DFT results

PET-OMat-S (machine-learned potential) gives CaCO$_3$ in Pnma (ε$_{biax}$ = +1% in the (010) plane) a volume of 13.1 Å³/atom. In experiments on unstrained CaCO3 (Pnma), the volume is 11.35 Å³/atom (diffraction).

GGA-PBE gives MgPb2TeO6 in Fm-3m (-0.5% biaxial strain in the (001) plane) (remark: without LO-TO splitting) a top optical phonon of 735 cm-1. In the lab, unstrained MgPb2TeO6 (Fm-3m) shows a highest zone-centre phonon of 761 cm⁻¹ (powder, Raman).

DFT-LDA gives FeCl$_2$ in R$\bar{3}$m (remark: without LO-TO splitting) a top optical phonon of 299 cm-1.

GGA-PBE gives MnCoPd$_3$Ni$_3$ in Pmm2 a calculated band gap of 0.00 eV.

r2SCAN+D3(BJ)-ATM gives YNbO$_4$ in P$\bar{4}$m2 a lowest optical phonon at the zone centre (negative if imaginary) of -203.9 cm⁻¹.

GGA-PBEsol gives CoRuSi$_2$ in P4mm (under 6 GPa) a density of states within about 0.2 eV of the Fermi level of 0.592 states/eV per atom and a mean Fermi velocity of 2.784 10⁵ m/s.

GGA-PBEsol predicts that InAlS$_3$ in P6$_3$/mmc (-1% strain applied along the [11$\bar{2}$0] axis) (remark: without LO-TO splitting) has a top optical phonon of 454 cm-1.

PBE+D3(BJ) gives HfSn2S6 in C2/m a shortest distance from S to its first shell of neighbours of 2.544 Å and a longest distance from S to its first shell of neighbours of 2.608 Å.

PW91 predicts that SrAl$_2$PbO$_6$ in P4/mmm (under 8 GPa) has a density of states within about 0.2 eV of the Fermi level of 0.577 states/eV per atom.

HSEsol gives ordered CuAl$_{0.5}$Ga$_{0.5}$O$_2$ in P$\bar{3}$m1 a calculated smallest direct gap of 3.976 eV.

PET-OMat-S (machine-learned potential) gives orthorhombic MnP in Pnma (-1.5% strain applied along the [010] axis) an energy relative to the unstrained cell of 1.450 meV/atom and a uniaxial stress, positive in tension of -2.406 GPa.

GGA-PBEsol predicts that ScBi$_2$FeO$_6$ in R3 (-1.5% strain applied along the [0001] axis) (remark: not the ground state) has a volume of 12.8 Å³/atom.

GGA-PBEsol predicts that BiSbS$_3$ in Immm has an energy of formation of -0.05 eV/atom.

vdW-DF-C09 gives CuZn2O3 in Cm (remark: doubtful) a volume of 11.7 Å³/atom.

GGA-PBEsol gives Na3Bi2 in C2/c (+1.2% uniaxial strain along [100]) an energy relative to the unstrained cell of 0.279 meV/atom and a uniaxial stress, positive in tension of 0.305 GPa.

r2SCAN+rVV10 predicts that B2 MgAg in Pm-3m has a density of states within about 0.2 eV of the Fermi level of 0.266 states/eV per atom, a mean Fermi velocity of 13.29 10⁵ m/s, a Drude plasma energy (mean over directions) of 8.657 eV and a resistivity times mean free path, ρλ (mean over directions) of 9.229 10⁻¹⁶ Ω m².